Task: estimate the Stillinger-Weber (force field) result for HgZnSeTe [No. 160].
Answer: shear modulus (Hill average) 19.55 GPa, Young's modulus (Hill average) 52.57 GPa, elastic constant C11 79.55 GPa, elastic constant C12 42.25 GPa, elastic constant C13 42.74 GPa and elastic constant C33 94.40 GPa

Q: What does MACE-MPA-0 (machine-learned potential) give for Ga3NPAs [Cm]?
A: The shear modulus (Hill average) is 36.56 GPa, the Young's modulus (Hill average) is 93.25 GPa, the Poisson's ratio (Hill average) is 0.275, the Vickers hardness (empirical estimate) is 5.521 GPa, the longitudinal speed of sound in a polycrystal is 4.874 km/s and the transverse speed of sound in a polycrystal is 2.714 km/s.

Task: estimate the PET-OMat-S (machine-learned potential) result for gallium antimonide-I.
Answer: shear modulus (Hill average) 30.07 GPa, Young's modulus (Hill average) 73.96 GPa, elastic constant C11 74.13 GPa, elastic constant C12 31.41 GPa, elastic constant C44 37.81 GPa and Poisson's ratio (Hill average) 0.230
In the lab, GaSb (F-43m) shows a shear modulus of 34.2 GPa (isotropic average of measured elastic constants), a Young's modulus of 76 GPa (sphalerite), a C11 of 88.39 GPa (298 K, ultrasonic wave velocities), a C12 of 40.3 GPa (cubic), a C44 of 43.25 GPa (zincblende, single crystal, 298 K) and a Poisson's ratio of 0.31 (zincblende).

Q: What does PET-OMat-S+D3(BJ) (machine-learned potential) give for BiSbSe3 [No. 160]?
A: The shear modulus (Hill average) is 19.34 GPa, the Young's modulus (Hill average) is 49.83 GPa, the elastic constant C11 is 76.98 GPa, the elastic constant C12 is 24.88 GPa, the elastic constant C13 is 26.60 GPa and the elastic constant C33 is 49.66 GPa.

Task: estimate the PET-MAD-S 1.6+D3(BJ) (machine-learned potential) result for In6Ga6As2PSb9 [No. 1].
Answer: shear modulus (Hill average) 26.75 GPa, Young's modulus (Hill average) 68.20 GPa, highest zone-centre vibration of the computed cell 317.3 cm⁻¹, energy of mixing from In2Ga2AsSb3 and In2Ga2PSb3 in the Cm structure -0.018 meV/atom, Poisson's ratio (Hill average) 0.275 and Vickers hardness (empirical estimate) 4.040 GPa

Q: What does PET-OMat-S (machine-learned potential) give for Al4PN3 [No. 215]?
A: The shear modulus (Hill average) is 82.82 GPa, the Young's modulus (Hill average) is 210.8 GPa, the highest zone-centre vibration of the computed cell is 562.6 cm⁻¹, the energy of mixing from AlN and AlP in the F-43m structure is 271.3 meV/atom, the Poisson's ratio (Hill average) is 0.273 and the Vickers hardness (empirical estimate) is 12.51 GPa.

Task: estimate the PET-OMat-S (machine-learned potential) result for NbMn [No. 65].
Answer: shear modulus (Hill average) 66.99 GPa and Young's modulus (Hill average) 175.7 GPa

Q: What does GGA-PBEsol give for SnSi2Ge3 [No. 119]?
A: The shear modulus (Hill average) is 45.98 GPa, the Young's modulus (Hill average) is 113.4 GPa, the elastic constant C11 is 139.8 GPa, the elastic constant C12 is 23.95 GPa and the elastic constant C13 is 47.97 GPa.

Task: estimate the PET-MAD-S 1.6 (machine-learned potential) result for Al4P2AsSb [No. 160].
Answer: shear modulus (Hill average) 38.06 GPa, Young's modulus (Hill average) 96.16 GPa, elastic constant C11 121.7 GPa, elastic constant C12 42.00 GPa, elastic constant C13 35.15 GPa and elastic constant C33 142.4 GPa

Q: What does SevenNet-l3i5 (machine-learned potential) give for Y2Sc6AlGaN10 [No. 1]?
A: The shear modulus (Hill average) is 106.9 GPa, the Young's modulus (Hill average) is 267.9 GPa, the highest zone-centre vibration of the computed cell is 640.3 cm⁻¹ and the energy of mixing from YSc3AlN5 and YSc3GaN5 in the Cm structure is 0.240 meV/atom.

Q: What does PET-MAD-S 1.6+D3(BJ) (machine-learned potential) give for Pb3SiGe2C6 [P31m]?
A: The shear modulus (Hill average) is 82.34 GPa, the Young's modulus (Hill average) is 202.6 GPa, the highest zone-centre vibration of the computed cell is 778.8 cm⁻¹ and the energy of mixing from PbSiC2 and PbGeC2 in the P3m1 structure is -4.263 meV/atom.

Task: estimate the GGA-PBEsol result for Pb8SSe3Te4 [C2/m].
Answer: shear modulus (Hill average) 28.48 GPa, Young's modulus (Hill average) 71.71 GPa and Poisson's ratio (Hill average) 0.259

Task: estimate the SevenNet-0 (machine-learned potential) result for TiTaW2 [No. 164].
Answer: shear modulus (Hill average) 40.29 GPa, Young's modulus (Hill average) 114.1 GPa, elastic constant C11 277.7 GPa, elastic constant C12 203.3 GPa, elastic constant C13 190.4 GPa and elastic constant C33 312.1 GPa

Q: What does MACE-MPA-0 (machine-learned potential) give for InAlO3 [No. 8]?
A: The shear modulus (Hill average) is 39.01 GPa, the Young's modulus (Hill average) is 102.1 GPa, the highest zone-centre vibration of the computed cell is 690.5 cm⁻¹, the Poisson's ratio (Hill average) is 0.308, the longitudinal speed of sound in a polycrystal is 5.132 km/s and the transverse speed of sound in a polycrystal is 2.702 km/s.

Task: estimate the GGA-PBEsol result for Sn2GeN4 [No. 122].
Answer: shear modulus (Hill average) 35.40 GPa, Young's modulus (Hill average) 95.58 GPa, highest zone-centre vibration of the computed cell 747.6 cm⁻¹, Poisson's ratio (Hill average) 0.350 and Vickers hardness (empirical estimate) 5.346 GPa

Task: estimate the PET-OMat-S+D3(BJ) (machine-learned potential) result for Sn3GeS8 [I-42m].
Answer: shear modulus (Hill average) 15.67 GPa, Young's modulus (Hill average) 40.25 GPa, highest zone-centre vibration of the computed cell 405.7 cm⁻¹, energy of mixing from GeS2 and SnS2 in the P42/nmc structure 4.480 meV/atom and Poisson's ratio (Hill average) 0.285

Q: What does MACE-MPA-0 (machine-learned potential) give for Ir2PdNiSiGe3 [Pm]?
A: The shear modulus (Hill average) is 61.62 GPa, the Young's modulus (Hill average) is 162.9 GPa, the highest zone-centre vibration of the computed cell is 335.7 cm⁻¹, the energy of mixing from Ir2PdNiSi4 and Ir2PdNiGe4 in the Pm structure is -2.342 meV/atom, the Poisson's ratio (Hill average) is 0.322 and the longitudinal speed of sound in a polycrystal is 4.632 km/s.

Task: estimate the MACE-MPA-0 (machine-learned potential) result for Fe2Co5 [No. 12].
Answer: shear modulus (Hill average) 53.48 GPa, Young's modulus (Hill average) 144.1 GPa, Poisson's ratio (Hill average) 0.347, longitudinal speed of sound in a polycrystal 5.189 km/s, transverse speed of sound in a polycrystal 2.509 km/s and elastic Debye temperature 373.6 K

Q: What does MACE-MPA-0+D3(BJ) (machine-learned potential) give for ZnCdAl4O8 [No. 216]?
A: The shear modulus (Hill average) is 77.17 GPa, the Young's modulus (Hill average) is 203.7 GPa, the highest zone-centre vibration of the computed cell is 809.5 cm⁻¹, the energy of mixing from ZnAl2O4 and CdAl2O4 in the Fd-3m structure is 10.65 meV/atom, the Poisson's ratio (Hill average) is 0.319 and the longitudinal speed of sound in a polycrystal is 7.724 km/s.

Task: estimate the Stillinger-Weber (force field) result for Cd6Zn4S6TeSe3 [No. 1].
Answer: shear modulus (Hill average) 34.47 GPa, Young's modulus (Hill average) 88.36 GPa, highest zone-centre vibration of the computed cell 438.6 cm⁻¹, energy of mixing from Cd3Zn2S3Se2 and Cd3Zn2S3Te2 in the Cm structure -1.849 meV/atom, Poisson's ratio (Hill average) 0.282 and longitudinal speed of sound in a polycrystal 4.723 km/s

Q: What does MACE-MPA-0 (machine-learned potential) give for ZnCuRh4O8 [No. 216]?
A: The shear modulus (Hill average) is 40.79 GPa, the Young's modulus (Hill average) is 112.7 GPa, the highest zone-centre vibration of the computed cell is 523.4 cm⁻¹, the energy of mixing from ZnRh2O4 and CuRh2O4 in the Fd-3m structure is -7.367 meV/atom, the Poisson's ratio (Hill average) is 0.381 and the longitudinal speed of sound in a polycrystal is 5.554 km/s.

Task: estimate the MACE-MPA-0 (machine-learned potential) result for Fe3CoNi8 [No. 47].
Answer: shear modulus (Hill average) 101.7 GPa, Young's modulus (Hill average) 262.0 GPa and Poisson's ratio (Hill average) 0.288

Task: estimate the SevenNet-l3i5 (machine-learned potential) result for PdNi3 [No. 11].
Answer: shear modulus (Hill average) 61.87 GPa and Young's modulus (Hill average) 166.8 GPa

Q: What does WC give for ordered In0.75Ga0.25Sb [No. 215]?
A: The shear modulus (Hill average) is 21.52 GPa, the Young's modulus (Hill average) is 55.67 GPa, the highest zone-centre vibration of the computed cell is 195.0 cm⁻¹, the energy of mixing from InSb and GaSb in the F-43m structure is 9.507 meV/atom, the Poisson's ratio (Hill average) is 0.294 and the Vickers hardness (empirical estimate) is 3.249 GPa.

Q: What does MACE-MPA-0 (machine-learned potential) give for ordered Hf0.5Ti0.5N [No. 187]?
A: The shear modulus (Hill average) is 159.8 GPa, the Young's modulus (Hill average) is 398.3 GPa, the elastic constant C11 is 503.2 GPa, the elastic constant C12 is 156.6 GPa, the elastic constant C13 is 118.5 GPa and the elastic constant C33 is 559.2 GPa.

Task: estimate the SevenNet-l3i5 (machine-learned potential) result for Sn5Si7 [No. 8].
Answer: shear modulus (Hill average) 26.99 GPa, Young's modulus (Hill average) 69.73 GPa, Poisson's ratio (Hill average) 0.291 and Vickers hardness (empirical estimate) 4.076 GPa

Q: What does PET-OMat-S+D3(BJ) (machine-learned potential) give for Hf3Zr2S9Se [No. 8]?
A: The shear modulus (Hill average) is 28.09 GPa, the Young's modulus (Hill average) is 68.58 GPa and the Poisson's ratio (Hill average) is 0.221.

Q: What does PET-OMat-S (machine-learned potential) give for ordered GaSb0.25As0.75 [No. 215]?
A: The shear modulus (Hill average) is 35.26 GPa, the Young's modulus (Hill average) is 86.87 GPa, the energy of mixing from GaSb and GaAs in the F-43m structure is 22.62 meV/atom, the Poisson's ratio (Hill average) is 0.232, the Vickers hardness (empirical estimate) is 5.325 GPa and the longitudinal speed of sound in a polycrystal is 4.441 km/s.

Q: What does GGA-PBE give for Ge4SnSiN8 [No. 1]?
A: The shear modulus (Hill average) is 89.52 GPa, the Young's modulus (Hill average) is 229.5 GPa, the highest zone-centre vibration of the computed cell is 863.5 cm⁻¹ and the energy of mixing from Ge2SiN4 and Ge2SnN4 in the Cc structure is 5.033 meV/atom.

Q: What does MACE-MPA-0 (machine-learned potential) give for Ba3SrO2I4 [No. 8]?
A: The shear modulus (Hill average) is 8.65 GPa, the Young's modulus (Hill average) is 23.03 GPa, the highest zone-centre vibration of the computed cell is 393.1 cm⁻¹, the energy of mixing from Sr2OI2 and Ba2OI2 in the Ibam structure is 4.742 meV/atom, the Poisson's ratio (Hill average) is 0.332 and the longitudinal speed of sound in a polycrystal is 2.686 km/s.

Task: estimate the DFT-LDA result for Sn2S3Se [R-3m].
Answer: shear modulus (Hill average) 26.99 GPa, Young's modulus (Hill average) 66.94 GPa, elastic constant C11 79.34 GPa, elastic constant C12 23.79 GPa, elastic constant C13 21.99 GPa and elastic constant C33 93.04 GPa

Q: What does PET-MAD-S 1.6 (machine-learned potential) give for Mg3Cu5 [Amm2]?
A: The shear modulus (Hill average) is 37.05 GPa and the Young's modulus (Hill average) is 96.68 GPa.